SrC2 (space group P42/mnm) / vdW-DF3-opt1 / cell volume per atom: 19.9 Å3/atom [expt.: SrC2 (I4/mmm): volume 19.09 Å³/atom (diffraction)]
PtSi2 (space group Pnnm) / optB88-vdW / cell volume per atom: 16.5 Å3/atom
TiVGe (space group Ima2) / optB86b-vdW / cell volume per atom: 15.1 Å3/atom
InAl3N3As (space group Pm) / DFT-PBEsol / cell volume per atom: 14.1 Å3/atom
Nb (space group Im-3m), -1% biaxial strain in the (001) plane / vdW-DF-cx / cell volume per atom: 17.5 Å3/atom [expt.: unstrained Nb (Im-3m): volume 18.56 Å³/atom (diffraction)]
Si2CGe (space group I-42d) / DFT (r2SCAN) / cell volume per atom: 14.9 Å3/atom
Hg3BeSeTe3 (space group Pmm2) / hybrid DFT (HSE06) / cell volume per atom: 30.2 Å3/atom
InGaV2O8 (space group C2/m) / DFT-PBEsol / cell volume per atom: 12.5 Å3/atom